Q: What does DFT-HSE06 give for NaCeScCl6 (C2/c)?
A: The theoretical band-gap energy is 1.39 eV.

Q: What does DFT-HSE06 give for K₂Zn₂Mo₃O₁₂ (potassium zinc molybdenum oxide) (P2₁/c)?
A: The theoretical band-gap energy is 5.06 eV.

Task: estimate the GW (G₀W₀@r2SCAN) result for ordered WSe₀.₅S₁.₅ (P6̄m2).
Answer: theoretical band-gap energy 1.49 eV

Q: What does DFT-HSE06 give for C19H13N (P-1)?
A: The theoretical band-gap energy is 3.28 eV.

Task: estimate the DFT-HSE06 result for Cs₂RbTiBr₆ (cesium rubidium titanium bromide) (Pmmn).
Answer: theoretical band-gap energy 2.55 eV

Task: estimate the r2SCAN+rVV10 result for Cs₂Bi₂MnS₅ (cesium bismuth manganese sulfide) (Pnma).
Answer: theoretical band-gap energy 1.81 eV

In the lab, TlSe (I4/mcm) shows a band gap of 0.73 eV (tetragonal, single crystal, indirect, optical absorption).
Q: What does DFT-HSE06 give for tetragonal TlSe (I4/mcm)?
A: The theoretical band-gap energy is 0.48 eV.

Task: estimate the DFT-HSE06 result for BaAu6Ge2 (P4/mmm).
Answer: theoretical band-gap energy 0.00 eV

Task: estimate the DFT-r2SCAN result for intermetallic Ba₂SrZn₂ (P4/mbm).
Answer: theoretical band-gap energy 0.00 eV

Q: What does DFT-HSE06 give for MnWO₃ (manganese tungsten oxide) (R3̄)?
A: The theoretical band-gap energy is 0.64 eV.

Q: What does DFT-HSE06 give for Ba₅Al₂Si₇ (barium aluminum silicide) (C2/m)?
A: The theoretical band-gap energy is 0.00 eV.

When RhSeCl (P63mc) is measured, the band gap is 1.4 eV (powder, 295 K, transmission EELS onset).
Task: estimate the DFT-HSE06 result for RhSeCl (P3m1).
Answer: theoretical band-gap energy 2.24 eV